Simulation summary

- Br2F4Pb3 [P-3m1]: HSE06+D3 average volume per atom 23 Å³/atom
- manganosite (manganous oxide): r2SCAN+U average volume per atom 11 Å³/atom [measured: volume = 10.96 Å³/atom (diffraction)]
- iodine(V) fluoride (IF5) [P4]: vdW-DF-cx average volume per atom 26 Å³/atom [measured: IF5 (C2/c): volume = 15.91 Å³/atom (diffraction)]
- NiPdAs (nickel palladium arsenide) [P-62m]: r2SCAN average volume per atom 14 Å³/atom
- CsLuSe2 (cesium lutetium selenide) [P6_3/mmc]: r2SCAN+rVV10 average volume per atom 31 Å³/atom
- TlYTe2 [P-3m1]: r2SCAN+rVV10 average volume per atom 35 Å³/atom
- KInO2 [R-3m]: r2SCAN average volume per atom 14 Å³/atom
- Ra7Ba25O32 [Pm-3m]: r2SCAN average volume per atom 22 Å³/atom
- ThFeH6 (thorium iron hydride) [R-3m]: r2SCAN average volume per atom 8 Å³/atom
- PbCuI3 (lead copper iodide) [P3m1]: r2SCAN+rVV10 average volume per atom 35 Å³/atom
- half-Heusler GaPtTa: r2SCAN average volume per atom 18 Å³/atom
- Li2ThTe3 [C2/m]: r2SCAN+rVV10 average volume per atom 33 Å³/atom
- Ca6GaBiO2 (calcium gallium bismuth oxide) [Fm-3m]: r2SCAN average volume per atom 22 Å³/atom
- NpCu2Ge2 (neptunium copper germanide) [I4/mmm]: r2SCAN average volume per atom 17 Å³/atom
- Cu5Ge4Li3O12 [P2/m]: r2SCAN average volume per atom 10 Å³/atom
- beta-Cu2HgI4 [I-42m]: HSE06+D3 average volume per atom 31 Å³/atom [measured: volume = 32.45 Å³/atom (diffraction)]
- CsSSe3Ti2 [R-3m]: PBE average volume per atom 28 Å³/atom
- Co2TlP2 [I4/mmm]: r2SCAN average volume per atom 18 Å³/atom
- Tl2Hg7Te10 (thallium mercury telluride) [P-4m2]: PBE average volume per atom 38 Å³/atom
- intermetallic UIrGa [P-62m]: r2SCAN average volume per atom 19 Å³/atom
- CeEuRu6B4 (cerium europium ruthenium boride) [Pmmm]: r2SCAN average volume per atom 13 Å³/atom
- intermetallic RhSn4 [Ccce]: r2SCAN average volume per atom 23 Å³/atom
- In2Po3Th3 [P4/mmm]: r2SCAN average volume per atom 34 Å³/atom
- BaBr2O3 [Cmc2_1]: r2SCAN average volume per atom 23 Å³/atom
- AgCuZnI4 [I-4]: r2SCAN average volume per atom 34 Å³/atom
- intermetallic LuAcIr [I4/mmm]: r2SCAN average volume per atom 27 Å³/atom
- intermetallic Ba2Pt [Fm-3m]: r2SCAN+rVV10 average volume per atom 36 Å³/atom
- Ir2ZnB2 (iridium zinc boride) [I4/mmm]: r2SCAN average volume per atom 12 Å³/atom [measured: volume = 11.08 Å³/atom (diffraction)]
- ScOsSi (scandium osmium silicide) [P-62m]: PBEsol average volume per atom 15 Å³/atom
- VMn2CoSb2 (vanadium manganese cobalt antimonide) [P-4m2]: r2SCAN average volume per atom 18 Å³/atom
- Cl5PSr4 [Immm]: r2SCAN+rVV10 average volume per atom 30 Å³/atom
- Al3P2S2Tl [I-4m2]: rev-vdW-DF2 average volume per atom 22 Å³/atom